Simulation summary

compound  symmetry  lab value  functional  bandgap calculated with the DD-RSH-CAM functional [eV]
wurtzite-derived MgGeN₂  -  MgGeN2 (Pna21): band gap = 4.28 eV (film, optical transmittance)  DD-RSH-CAM  4.88
Na₂SnTeO₆  P2₁/c  -  DD-RSH-CAM  4.52